Q: What does DFT (PBE) give for Cs2LiFeF6 (space group P-3m1)?
A: The maximum local spin moment is 3.907 Bohr magnetons.

Task: estimate the r2SCAN meta-GGA result for Li2CoOF2 (space group P4/nmm).
Answer: maximum local spin moment 2.680 Bohr magnetons

Q: What does PBE+U give for Pb4CrV3O13 (space group R3m)?
A: The maximum local spin moment is 2.890 Bohr magnetons.

Task: estimate the PBE+U result for LiLaMnO4 (space group P4/nmm).
Answer: maximum local spin moment 3.070 Bohr magnetons

Q: What does DFT (PBEsol) give for Gd2TiAlO6 (space group Fm-3m)?
A: The maximum local spin moment is 6.539 Bohr magnetons.

Task: estimate the r2SCAN meta-GGA result for CdNi4O7 (space group C2/c).
Answer: maximum local spin moment 1.750 Bohr magnetons

Task: estimate the DFT-LDA result for Ce2RuFeSi2 (space group P-4m2).
Answer: maximum local spin moment 0.086 Bohr magnetons

Task: estimate the r2SCAN meta-GGA result for WVSe2Te2 (space group P-6m2).
Answer: maximum local spin moment 1.059 Bohr magnetons

Task: estimate the DFT (PBE) result for La6V23C (space group Fm-3m).
Answer: maximum local spin moment 0.000 Bohr magnetons

Task: estimate the r2SCAN meta-GGA result for a two-dimensional (2D) nanosheet of CrAsS4 (in-plane strain: +2.25%, biaxial) (remark: not the ground state).
Answer: maximum local spin moment 3.007 Bohr magnetons, energy relative to the unstrained structure 7.523 meV per atom and mean normal membrane stress (tension positive) 1.540 N/m

Task: estimate the DFT (PBEsol) result for TiVO4 (space group P21/m) (-3% axial strain in the [010] direction).
Answer: maximum local spin moment 0.648 Bohr magnetons, energy relative to the unstrained structure 3.524 meV per atom and uniaxial stress σ (positive in tension) -2.218 GPa

Task: estimate the PBE+U result for SrGe2V2O8 (space group P-3c1).
Answer: maximum local spin moment 1.880 Bohr magnetons

Q: What does DFT (PBEsol) give for Sr2FeSeO6 (space group Fm-3m) (in the Sr2FeSO6 lattice)?
A: The maximum local spin moment is 3.461 Bohr magnetons.

Measurements on unstrained CuAlCr4S8 (F-43m) find an ordered moment of 2.2 μB (for Cr, 2 K, powder neutron diffraction).
Q: What does DFT (PBE) give for CuAlCr4S8 (space group F-43m) (biaxial ε_∥ = +2%, (111) plane)?
A: The maximum local spin moment is 3.021 Bohr magnetons.

Q: What does r2SCAN meta-GGA give for La2FeAlO6 (space group P4/mmm) (remark: doubtful)?
A: The maximum local spin moment is 3.445 Bohr magnetons.

In the lab, CrF2 (P21/c) shows an ordered moment of 3.6 μB (monoclinic distorted rutile, for Cr, neutron powder diffraction).
Q: What does DFT (PBEsol) give for CrF2 (space group P21/c)?
A: The maximum local spin moment is 3.463 Bohr magnetons.

Q: What does PBE+U give for FeZnSi2O6 (space group C2/c)?
A: The maximum local spin moment is 3.760 Bohr magnetons.

As measured, NiTa2O6 (P42/mnm) has an ordered moment of 1.93 μB (for Ni, at 2 K, by neutron diffraction, on a powder).
Q: What does DFT (PBE) give for NiTa2O6 (space group P-1) (biaxial ε_∥ = +2%, (001) plane)?
A: The maximum local spin moment is 1.599 Bohr magnetons.

Q: What does DFT (PBE) give for Lu4FeGe8 (space group Pmm2)?
A: The maximum local spin moment is 0.790 Bohr magnetons.

In the lab, MnSO4 (orthorhombic, Cmcm) shows an ordered moment of 4.8 μB (for Mn, 4.2 K).
Task: estimate the DFT (PBEsol) result for α-MnSO4 (magnetic ordering: ferromagnetic).
Answer: maximum local spin moment 4.520 Bohr magnetons

Task: estimate the HSE06 hybrid DFT result for Sr2GaMnO5F (space group Pmmm) (+4.5% shear deformation between [100] and [001]) (remark: not the ground state).
Answer: maximum local spin moment 2.531 Bohr magnetons

Q: What does r2SCAN meta-GGA give for TiHf2NbO8 (space group P2) (-0.75% axial strain in the [010] direction)?
A: The maximum local spin moment is 0.523 Bohr magnetons.

Task: estimate the r2SCAN meta-GGA result for K2MnZnF6 (space group P4/mmm).
Answer: maximum local spin moment 4.590 Bohr magnetons

As measured, FeTaO4 (P42/mnm) has an ordered moment of 2.96 μB (for Fe, 77 K).
Task: estimate the DFT (PBEsol) result for FeTaO4 (space group Cmm2) (remark: not the ground state).
Answer: maximum local spin moment 3.959 Bohr magnetons and relative energy vs. the P21/c polymorph -12.07 meV per atom